## Sn₇S₂Se₂Te₃ in R3̄m, (0001) plane strained biaxially by +2.4%
r2SCAN results
strain normal to the (0001) plane: -2.492 %

## Rh₈Fe in I4/mmm
SevenNet-l3i5 (machine-learned potential) results
elastic constant C44: 148.8 GPa
Poisson's ratio (Hill average): 0.331
longitudinal speed of sound in a polycrystal: 5.758 km/s
transverse speed of sound in a polycrystal: 2.895 km/s
elastic Debye temperature: 401.8 K

## VCo₄Ga₃ in Cmcm, at 2.5 GPa
PBEsol+DMFT results
largest lasting moment of a d shell in the paramagnet: 0.340 μB
largest instantaneous moment of a d shell: 1.794 μB
mass enhancement of the quasiparticles: 1.619

## MnFe₂PdNi₂ in Pmmm
TASK results
remark: not the ground state
net magnetic moment: 1.91 μB/atom

## fluorite TiO2 in Fm-3m
MS1 results
calculated smallest direct gap: 2.418 eV
experimental value: TiO2 (anatase, I41/amd): smallest direct gap = 3.5 eV

## Sr₂Co₃O₅ in Cmmm
PBEsol+DMFT results
largest lasting moment of a d shell in the paramagnet: 2.841 μB
largest instantaneous moment of a d shell: 2.886 μB

## Mg₃La₃Pt₂Pd in P6̄2m, +1% (0001) biaxial strain, out-of-plane dimension fixed
r2SCAN results
mean distance to the nearest neighbour: 2.943 Å
shortest distance from Mg to its first shell of neighbours: 2.757 Å
longest distance from Mg to its first shell of neighbours: 3.512 Å

## C₁₈H₁₄O₂S₂ in P1̄
HISS results
calculated band gap: 1.49 eV

## PbAu₂SiSe₄ in I222
optB88-vdW results
remark: doubtful: it relaxed to a cell whose proportions differ from the given one's by over 8%
volume: 27.6 Å³/atom

## Cs₄Au₂SbP in Amm2
PBEsol results
formation energy: -0.49 eV/atom

## MoCd₆ in Fm3̄m
LDA results
calculated band gap: 0.00 eV

## W₃VCrN₅ in R3m
MS0 results
remark: not the ground state
density of states within about 0.2 eV of the Fermi level: 0.341 states/eV per atom
spin polarisation near the Fermi level: 14.21 %
largest spin moment on one atom: 2.731 μB

## Sr3SnS in Pm-3m
r2SCAN results
density: 3.825 g/cm³
mean distance to the nearest neighbour: 3.054 Å
lattice constant a: 5.642 Å
mean distance from the S site to its 6 nearest neighbours: 2.821 Å

## C₂₆H₁₂Br₄FeO₂S₁₂ in C2/c, (001) plane strained biaxially by +1%
LDA results
net magnetic moment: 0.09 μB/atom

## LaPd3B in Pm-3m
PBEsol results
remark: doubtful
volume: 16.4 Å³/atom
experimental value: volume = 15.13 Å³/atom (diffraction)

## Mg3PbSe2Te2 in Fmm2
HISS results
calculated band gap: 2.11 eV